First-principles data

| Compound | Space group | System | Method | Remark | Result | measured |
|---|---|---|---|---|---|---|
| O6 Si2 Ti1 | C2 | [010] axis strained by +2%, remaining dimensions unchanged | B3LYP | - | theoretical energy band gap 6.4 eV | - |
| WSiGe | P3212 | +1.5% uniaxial strain along [0001] | DFT (PBEsol) | without LO-TO splitting | highest optical phonon frequency at Γ 344 cm^-1 | - |
| cubic SrSnO₃ | - | at p = 7.5 GPa | MACE-MPA-0 (machine-learned potential) | - | average volume per atom 13 Å3/atom | SrSnO3 (Pnma) at ambient pressure: volume 13.13 Å³/atom (diffraction) |
| YSc6GaN8 | C2/m | - | PET-OMat-S (machine-learned potential) | without LO-TO splitting | highest optical phonon frequency at Γ 624 cm^-1 | - |
| Nb3 Ta1 | Fm3̄m | at the lattice parameters of TaW₃ | DFT (PBEsol) | - | wavenumber of the lowest-lying optical phonon at the Brillouin zone centre (negative if imaginary) 170.9 cm^-1 | - |
| Ga3 In1 S4 | P3m1 | +2% (0001) biaxial strain | PET-MAD-S 1.6+D3(BJ) (machine-learned potential) | - | average volume per atom 23 Å3/atom | - |
| Mo2 Se3 Te5 W2 | P3m1 | under uniaxial strain of +2% in the [0001] direction | rev-vdW-DF2 | - | unit-cell parameter a 3.440 Å; lattice constant c 27.97 Å; ρ 8.310 g cm⁻³; mean NN distance 2.659 Å; shortest Mo–neighbor distance in the first coordination shell 2.562 Å; largest Mo–ligand distance in the first coordination shell 2.726 Å | - |
| Cd2 Ge1 | Fm3̄m | - | DFT-LDA | - | formation energy from the elements 0.1 eV atom⁻¹ | - |
| MnFeP2S6 | - | sheet | HSE06 hybrid DFT | - | theoretical energy band gap 0.0 eV | - |
| In2GaAlO6 | R3 | - | SevenNet-0 (machine-learned potential) | - | Hill shear modulus 67.87 GPa; E_Hill 177.8 GPa; elastic tensor component C11 296.9 GPa; elastic tensor component C12 140.1 GPa; elastic tensor component C13 89.24 GPa; elastic tensor component C33 211.4 GPa | - |
| Li3 O4 V1 | Pmn2₁ | at p = 12 GPa | DFT (PBE) | - | theoretical minimum direct energy gap 3.296 eV | Li3 O4 V1 (Pmn21) at ambient pressure: optical gap 3.87 eV (single crystal, UV-visible transmission edge) |
| In4 S2 Se1 Te1 | Fmm2 | - | DFT (PBE) | doubtful: it includes the strain energy of another functional's geometry | formation energy from the elements -0.4 eV atom⁻¹ | - |
| YSc3GaN5 | Cm | - | PET-OMat-S (machine-learned potential) | without LO-TO splitting | highest optical phonon frequency at Γ 605 cm^-1 | - |
| C1 Ge6 Sn1 | P3m1 | [0001] axis strained by +3%, remaining dimensions unchanged | PET-MAD-S 1.6 (machine-learned potential) | - | ΔE vs. the undeformed cell 9.358 meV atom⁻¹; uniaxial stress (+ tensile, − compressive) 4.537 GPa | - |
| Ge1 Si1 | P3m1 | - | DFT (PBEsol) | - | bulk modulus B 81 GPa | - |
| rokühnite (H₄FeO₂Cl₂) | - | - | HSE06 hybrid DFT | - | maximum local spin moment 3.411 μ_B | - |
| In1 Nb1 S4 | I4̄ | - | PBE+D3(BJ) | - | average volume per atom 26 Å3/atom | - |
| Cu2 S6 Te1 V3 | P6̄2m | - | vdW-DF-cx | - | density of electronic states g(E) within roughly 0.4 eV on either side of the Fermi level 0.463 states/eV per atom | - |
| Ga1 In3 O6 | R3 | - | DFT (PBEsol) | - | ρ 7.092 g cm⁻³; mean NN distance 2.050 Å; unit-cell parameter a 5.393 Å; lattice constant c 14.23 Å; ⟨d⟩ from the In site to its 6 NNs 2.193 Å | - |
| La1 O9 Ta3 | C2/m | under uniaxial strain of +0.8% in the [001] direction | DFT (PBEsol) | - | unit-cell parameter a 16.67 Å; lattice constant b 5.530 Å; lattice constant c 9.750 Å; ρ 7.495 g cm⁻³; mean NN distance 2.001 Å; shortest La–neighbor distance in the first coordination shell 2.595 Å | - |
| GeBiSbTe4 | - | sheet | RPBE | doubtful | ionization energy 5.2 eV | - |
| Mg2Zn2S3Se | P3m1 | - | GW (G0W0 from PBE) | - | theoretical minimum direct energy gap 2.933 eV | - |
| BiInS3 | R3c | - | PET-OMAD-S (machine-learned potential) | - | Hill shear modulus 16.88 GPa; E_Hill 46.27 GPa; elastic tensor component C11 88.99 GPa; elastic tensor component C12 59.90 GPa; elastic tensor component C13 43.37 GPa; elastic tensor component C33 74.32 GPa | - |
| Bi2 O2 Se1 | I4/mmm | - | HSE06@PBE | - | theoretical energy band gap 1.2 eV | - |
| Au1 Na1 Se1 | P4/nmm | - | WC | - | formation energy from the elements -0.5 eV atom⁻¹ | - |
| Al2 As1 N1 | Pmn2₁ | - | MACE-MPA-0 (machine-learned potential) | doubtful: it relaxed to a cell whose proportions differ from the given one's by over 8%; without LO-TO splitting | highest optical phonon frequency at Γ 581 cm^-1 | - |
| O4 Ta1 Ti1 | P4̄m2 | - | DFT (PBE) | - | average volume per atom 11 Å3/atom | - |
| Al2 Ga2 In1 P5 | Imm2 | -3.6% (010) biaxial strain | DFT-LDA | - | average volume per atom 20 Å3/atom | - |
| O6 Pb2 Ti1 Zr1 | P4/mmm | - | DFT (PBEsol) | - | average volume per atom 13 Å3/atom | - |
| Mg1 O2 Zn1 | P3m1 | - | DFT-LDA | - | average volume per atom 12 Å3/atom | - |
| CoGeTe2 | C2/m | - | DFT-LDA | - | density of electronic states g(E) within roughly 0.2 eV on either side of the Fermi level 0.674 states/eV per atom; ⟨vF⟩ 5.664 10⁵ m/s | - |
| Pt2 S7 Se1 Sn2 | Cm | - | optB88-vdW | - | average electron effective mass 0.52 m₀ | - |